{"compound": "MgLu₂CoO₆", "space_group": "R-3", "method": "HSE06", "theoretical energy band gap [eV]": 2.7}
{"compound": "ZrNi₂Si₂", "space_group": "I4/mmm", "method": "r²SCAN", "theoretical energy band gap [eV]": 0.0}
{"compound": "BaTiN₂", "space_group": "P4/nmm", "system": "constrained to the BaHfN₂ lattice", "method": "r²SCAN", "theoretical energy band gap [eV]": 1.1}
{"compound": "ReIr₅", "space_group": "Cmmm", "method": "HSE06", "theoretical energy band gap [eV]": 0.0}
{"compound": "CaZn₇O₈", "space_group": "P3m1", "method": "r²SCANh+SOC", "theoretical energy band gap [eV]": 2.4}
{"compound": "MgHfZn", "space_group": "I4mm", "method": "OFR2", "theoretical energy band gap [eV]": 0.0}
{"compound": "HgCd₃Te₄", "space_group": "Pmm2", "method": "HSE12", "theoretical energy band gap [eV]": 1.3, "expt.": "Cd0.75Hg0.25Te (alloy, F-43m): optical gap = 1.03 eV (film, electrodeposited, annealed at 300 C, optical absorption)"}
{"compound": "anatase-type ZrO₂", "system": "P = 8 GPa", "method": "WC", "theoretical energy band gap [eV]": 3.9, "expt.": "ZrO2 (phase not stated) at ambient pressure: band gap = 5.8 eV"}
{"compound": "NbNi₂In", "space_group": "P4/mmm", "method": "LDA", "theoretical energy band gap [eV]": 0.0}
{"compound": "WP₂", "space_group": "Cmc2₁", "system": "-1% biaxial strain parallel to (100)", "method": "HSE06", "theoretical energy band gap [eV]": 0.0, "expt.": "unstrained WP2 (Cmc21): band gap = 0 eV (a metal, no gap)"}
{"compound": "palmierite-type Ba₃Nb₂O₈", "system": "-3% biaxial strain parallel to (10-10)", "method": "PBEsol", "theoretical energy band gap [eV]": 4.6}
{"compound": "TaRhPtPd", "space_group": "I-4m2", "method": "HISS", "theoretical energy band gap [eV]": 0.0}
{"compound": "In₃AlN₂Sb₂", "space_group": "Pm", "method": "optB88-vdW", "theoretical energy band gap [eV]": 0.0}
{"compound": "RbK2TlBr4", "space_group": "P2/m", "method": "HSE06", "theoretical energy band gap [eV]": 4.7}
{"compound": "SrRhSb", "space_group": "P6₃/mmc", "method": "HSE06", "theoretical energy band gap [eV]": 0.0}
{"compound": "LiLuSeTe", "space_group": "P3m1", "method": "r²SCAN", "theoretical energy band gap [eV]": 2.1}
{"compound": "scheelite-type CaMoO₄", "system": "+0.5% biaxial strain parallel to (110)", "method": "r²SCANh", "theoretical energy band gap [eV]": 4.8, "expt.": "unstrained CaMoO4 (I41/a): band gap = 3.87 eV (powder, optical band gap)"}
{"compound": "Mg₃Zn₃S₂Se₄", "space_group": "Cm", "system": "+2% strain along [010], no Poisson relaxation", "method": "r²SCAN+SOC", "theoretical energy band gap [eV]": 2.4}
{"compound": "AlN", "space_group": "Fm-3m", "method": "PBE0", "theoretical energy band gap [eV]": 6.7, "expt.": "AlN (wurtzite, P63mc): band gap = 6.2 eV (298 K)"}
{"compound": "PbSi₂Ge₂", "space_group": "Cm", "system": "constrained to the SnSi₂Ge₂ lattice", "method": "HSE12s", "theoretical energy band gap [eV]": 0.3}
{"compound": "Al₃SbS₄Se₂", "space_group": "Cm", "method": "LDA", "theoretical energy band gap [eV]": 1.7}
{"compound": "AgAl₂S₃I", "space_group": "Cm", "system": "constrained to the AgGa₂S₃I lattice", "method": "DD-r²SCANH", "theoretical energy band gap [eV]": 3.7}
{"compound": "CSi₂", "space_group": "I-4m2", "method": "TASK", "theoretical energy band gap [eV]": 0.0}
{"compound": "RhAlBr₆", "space_group": "C2", "system": "constrained to the RhAlCl₆ lattice", "method": "HSE06+D3", "theoretical energy band gap [eV]": 2.8}
{"compound": "Zr4Pt3NiGe4", "space_group": "R3m", "method": "AM05", "theoretical energy band gap [eV]": 0.9}
{"compound": "C38-type MnAlGe", "system": "+2% strain along [001], no Poisson relaxation", "method": "WC", "theoretical energy band gap [eV]": 0.0, "expt.": "unstrained MnAlGe (P4/nmm): band gap = 0 eV (metallic, no gap)"}
{"compound": "CdScInO4", "space_group": "Imma", "method": "WC", "theoretical energy band gap [eV]": 1.9}
{"compound": "VWAuPt", "space_group": "Pmmm", "method": "PBEsol", "theoretical energy band gap [eV]": 0.0}
{"compound": "CsCl-type MnPd", "system": "under biaxial strain of +2% in the (110) plane, other dimensions fixed", "method": "PBEsol+DMFT", "remark": "not the ground state", "theoretical energy band gap [eV]": 0.0, "expt.": "unstrained MnPd (P4/mmm): band gap = 0 eV (metallic, no gap)"}
{"compound": "GeSiC2", "space_group": "P-6m2", "method": "rev-vdW-DF2", "theoretical energy band gap [eV]": 1.4}
{"compound": "SrCaAgSb", "space_group": "F-43m", "method": "HSE06", "theoretical energy band gap [eV]": 0.2}
{"compound": "chalcopyrite AgAlSe₂", "system": "P = 1 GPa", "method": "HSE06", "theoretical energy band gap [eV]": 2.4, "expt.": "AgAlSe2 (I-42d) at ambient pressure: band gap = 2.7 eV (powder, diffuse reflectance)"}